Computed values

[PBE] CdMnSSe [Cm] (remark: doubtful: it includes the strain energy of another functional's geometry): E_form = -0.51 eV per atom
[optB88-vdW] TaWRu3Co3 [P4mm], -0.75% biaxial strain in the (001) plane: average volume per atom = 13.1 Å3/atom
[PBEsol] BiAlSr2O6 [#123] (remark: without LO-TO splitting): highest-frequency Γ mode without LO–TO splitting = 785 cm^-1
[HSE06@PBE] ordered W0.5Mo0.5S0.75Te1.25 [#6], +0.75% uniaxial strain along [100]: calculated direct band gap = 1.312 eV
[PBE+U] FePrO3 [#62]: lattice constant a = 5.669 Å, unit cell dimension b = 7.876 Å, cell length c = 5.523 Å; vs lab value: a = 3.887 Å (perovskite, cubic or pseudocubic cell, on the paper's own axes)
[rigid-ion Morse (force field)] SnCa2O4 [#55], +2.4% shear strain between [100] and [010]: ΔE vs. the undeformed cell = 1.823 meV atom⁻¹, tangential stress = 1.846 GPa
[rev-vdW-DF2] Sn2OF2 [C2/m], +1.6% biaxial strain in the (100) plane: average volume per atom = 19.0 Å3/atom; vs lab value: unstrained Sn2OF2 (C2/m): volume 18.87 Å³/atom (diffraction)
[MACE-MPA-0 (machine-learned potential)] MnTe [P63/mmc]: average volume per atom = 23.9 Å3/atom; vs lab value: volume 24.89 Å³/atom (diffraction)
[MACE-MPA-0+D3(BJ) (machine-learned potential)] Al2TeO6 [#65]: bulk modulus B = 204 GPa
[PBEsol] MgTe [P63mc], +2% uniaxial strain along [11-20]: wavenumber of the lowest-lying optical phonon at the Brillouin zone centre (negative if imaginary) = 28.19 cm^-1, average ε∞ = 5.591
[PBEsol] MoN [#194], -2.4% biaxial strain in the (0001) plane, other dimensions held (remark: without LO-TO splitting): highest-frequency Γ mode without LO–TO splitting = 671 cm^-1
[rev-vdW-DF2] RePdTe4 [#164], at 1.5 GPa: DOS near EF (about ±0.2 eV) = 0.894 states/eV per atom